Computed values

At the MACE-MPA-0+D3(BJ) (machine-learned potential) level, HfO3 (Cmcm, No. 63) shows a volume per atom of 12.6 Å³/atom.

At the DFT-r2SCAN level, Sc5BiTe4 (Immm, No. 71) shows a volume per atom of 25.8 Å³/atom.

According to OFR2, Hf3Mn2Ag (P4/mmm) (at 15 GPa) has a volume per atom of 15.3 Å³/atom.

At the DFT-PBEsol level, HfAl12 (Fm-3m, No. 225) shows a volume per atom of 24.3 Å³/atom.

According to PET-MAD-S 1.6 (machine-learned potential), TaTiW4 (C2/m, No. 12) (+1.6% uniaxial strain along [010]) has a volume per atom of 16.4 Å³/atom.

At the MACE-MPA-0 (machine-learned potential) level, Sr2HfPtO6 (Fm-3m, No. 225) (at 10 GPa) shows a volume per atom of 12.7 Å³/atom.

According to DFT-PBEsol, Au4BSi (C2/m, No. 12) has a volume per atom of 16.4 Å³/atom.

At the PET-OMat-S (machine-learned potential) level, A-type Y2O3 (P-3m1, No. 164) shows a volume per atom of 13.7 Å³/atom. As measured, Y2O3 (Ia-3) has a volume of 14.81 Å³/atom (diffraction).

According to DFT-PBEsol, Ca3NiTiO6 (R-3c, No. 167) has a volume per atom of 11.7 Å³/atom.

At the DFT-PBEsol level, BaNiF6 (R-3m, No. 166) shows a volume per atom of 13.3 Å³/atom.

According to DFT (LDA), GaSn (P-6m2) has a volume per atom of 22.0 Å³/atom.

At the DFT-PBEsol level, Mn14RuCo (P4/mmm, No. 123) shows a volume per atom of 10.5 Å³/atom.